compound; space group; case; functional; remark; result; observed
B1 potassium bromide; -; -; WC; -; electron effective mass 0.38 m_0; electron mass 0.7 m_e (polaron mass, cyclotron resonance)
AlB2N3; Cmc21; at 12 GPa; r²SCAN; -; "unit cell dimension a 2.687 angstrom; cell length b 14.49 angstrom; c-axis length 4.289 angstrom; density 3.603 g/cm³; mean NN distance 1.594 angstrom; shortest Al–X distance (X in the first shell) 1.796 angstrom"; -
SnGeSSe; Pm; +3% biaxial strain in the (001) plane; HSE06@PBE; -; calculated band-gap energy 1.48 eV; -
N3NbTa5; #8; +2% biaxial strain in the (001) plane; r²SCAN; -; "d_max from N to its first coordination shell 2.198 angstrom; strain perpendicular to the (001) plane -1.554 %"; -
Mg2Ni; #140; -; MACE-MPA-0 (machine-learned potential); without LO-TO splitting; highest Γ-point phonon frequency 265 1/cm; -
N8Ti7Zr; #10; +2.4% uniaxial strain along [001]; AM05; -; density of states within about 0.4 eV of the Fermi energy 0.395 states/eV per atom; -
Sn2SeTe; R-3m; +4.5% uniaxial strain along [1-100]; PET-OMat-S (machine-learned potential); -; "energy relative to the unstrained structure 6.600 meV per atom; uniaxial stress (+ tensile, − compressive) 1.622 GPa"; -
C5GeSi4; #82; -; PBEsol; -; "polycrystalline transverse sound velocity 6.840 km/s; Debye temperature from elastic wave velocities 1020 K"; -
Mo2Ru2CN3; P3m1; at 4 GPa; r²SCAN; -; "unit cell dimension a 2.889 angstrom; c-axis length 11.33 angstrom; density 9.084 g/cm³; mean NN distance 2.043 angstrom; shortest C–X distance (X in the first shell) 2.041 angstrom; d_max from C to its first coordination shell 2.267 angstrom"; -
Br6NiSi; #123; -; rev-vdW-DF2; -; density of states within about 0.2 eV of the Fermi energy 0.938 states/eV per atom; -
tetragonal palladium(II) oxide; #131; -; PET-OMat-S (machine-learned potential); without LO-TO splitting; highest Γ-point phonon frequency 604 1/cm; highest zone-centre phonon 651 cm⁻¹ (single crystal, polarized Raman scattering)
GaP (gallium phosphide); #166; -; LDA; without LO-TO splitting; highest Γ-point phonon frequency 466 1/cm; GaP (F-43m): highest zone-centre phonon 364.2 cm⁻¹ (far-infrared ellipsometry)